Simulation summary

Task: estimate the PBEsol result for B4PAsSb2 in Amm2, #38.
Answer: electron effective mass 0.31 m_0

Task: estimate the Hartree-Fock result for AgZn2GaSe4 in I-42m, #121 (uniaxially strained by -1.2% along [110]).
Answer: cell volume per atom 26.3 Å³ per atom

Q: What does r2SCAN give for Mg2Pt4Pd2B in I4/mmm?
A: The phonon-induced electrical resistivity parallel to the basal plane at room temperature is 13.63 μΩ·cm, the c-axis electron-phonon resistivity at room temperature is 14.12 μΩ·cm, the electron-phonon interaction constant lambda is 0.189 and the electron mean free path at room temperature is 15.94 nm.

Q: What does r2SCAN give for HfTi2Pt4As4 in I-42m, #121?
A: The cell volume per atom is 19.5 Å³ per atom.

Task: estimate the LC-ωPBE+SOC result for KTlPdCl3Br in Pm.
Answer: cell volume per atom 31.9 Å³ per atom

Q: What does HSE06 give for Sr2MgS3 in P-3m1, #164?
A: The computed E_gap is 3.45 eV.

Task: estimate the PET-OMat-S (machine-learned potential) result for LaSc2Al3 in P4/mmm, #123 (remark: without LO-TO splitting).
Answer: highest-frequency Γ mode without LO–TO splitting 261 1/cm

Task: estimate the PET-OMAD-S (machine-learned potential) result for Hg2Zn3SSe4 in R3m, #160 ((11-20) in-plane biaxial strain of +3.6%).
Answer: cell volume per atom 25.2 Å³ per atom

Q: What does LDA give for TiSnTeSSe2 in P1, #1?
A: The cell volume per atom is 27.6 Å³ per atom.

Q: What does PBEsol give for Ga4BAs5 in I-4, #82?
A: The elastic stiffness c13 is 54.51 GPa, the elastic stiffness c33 is 131.0 GPa, the elastic stiffness c44 is 65.61 GPa, the ν_H is 0.230, the empirically estimated Vickers hardness is 7.894 GPa and the polycrystalline longitudinal elastic wave velocity v_l is 5.257 km/s.

Task: estimate the r2SCAN result for LiSnBr3 in P21/m, #11 (+3.38% shear, axes [100] and [010]).
Answer: average nearest-neighbor distance 2.669 Å, shortest center-to-vertex distance in the Br coordination polyhedron 2.531 Å and d_max from Br to its first coordination shell 3.138 Å

Task: estimate the r2SCAN result for dinickel boride (Ni2B) in C2/m, #12.
Answer: electron-phonon interaction constant lambda 0.184 and electron mean free path at room temperature 12.01 nm

Task: estimate the PBEsol result for Au8Mn3Cu in C2/m, #12 (remark: doubtful: the cell and its end members may not have kept one structure).
Answer: Au2Cu–Au2Mn mixing energy (I4/mmm endmembers as reference) 28.45 meV per atom

Q: What does HSE06 give for Ta5NbSi2 in P-4m2, #115?
A: The cell volume per atom is 16.6 Å³ per atom.

Task: estimate the r2SCAN result for Ag2CuAl in Pmmm.
Answer: enthalpy of formation 0.02 eV atom⁻¹

In experiments on BaTiO3 (R3m), the volume is 12.83 Å³/atom (diffraction).
Q: What does MACE-MPA-0 (machine-learned potential) give for barium titanate (BaTiO3) in R-3, #148?
A: The cell volume per atom is 14.7 Å³ per atom.